Simulation summary

Compound	Symmetry	System	experiment	Functional	Remark	Result
trigonal Sn₂Pb₃MgTe₆	P3m1	-	-	HSE06	-	volume 32 Å³ per atom
In2GaSb3	Imm2	-	-	PET-OMAD-S (machine-learned potential)	-	lowest optical phonon at the zone centre (negative if imaginary) 43.54 cm⁻¹; mean lattice thermal conductivity at 300 K 9.348 W/(m K); mean lattice thermal conductivity at 300 K with a single isotope of each element 9.401 W/(m K)
triclinic Ca₂K₂I₅Br	P1	-	-	HSE06	-	highest zone-centre vibration of the computed cell 192.3 cm⁻¹; energy of mixing from KCaBr3 and KCaI3 in the R-3 structure 3.361 meV/atom
MoP2	C2/m	+3% biaxial strain in the (001) plane	-	PET-OMat-S (machine-learned potential)	-	energy relative to the unstrained cell 20.60 meV/atom; mean in-plane stress, positive in tension 7.165 GPa
tetragonal In₂Pt₃Ti	P4/mmm	-	-	PBEsol	-	resistivity times mean free path, ρλ (in the basal plane) 12.77 10⁻¹⁶ Ω m²; resistivity times mean free path, ρλ (along c) 58.54 10⁻¹⁶ Ω m²; Poisson's ratio (Hill average) 0.403
orthorhombic SiC	Imm2	-	SiC (R3m): volume = 10.36 Å³/atom (diffraction)	r²SCAN	-	volume 12 Å³ per atom
tetragonal CdMgSi₂Sb₄	I-4	-	-	r²SCAN	-	volume 30 Å³ per atom
LaGaSe2	P21	-	-	r²SCAN	-	volume 25 Å³ per atom
trigonal Au₂LaSrSb₂	P-3m1	-	-	vdW-DF-cx	-	energy of formation -0.9 eV per atom
Cu2Sb	Fm-3m	-	Cu2Sb (P4/nmm): volume = 16.28 Å³/atom (diffraction)	r2SCAN+D3(BJ)-ATM	-	volume 18 Å³ per atom
Hf2Ti2CN	Cmmm	-	-	r2SCAN+SOC	-	energy of formation -1.1 eV per atom
trigonal HfCu₂P₂	P-3m1	at 2 GPa	-	PET-MAD-S 1.6 (machine-learned potential)	without LO-TO splitting	top optical phonon 374 cm⁻¹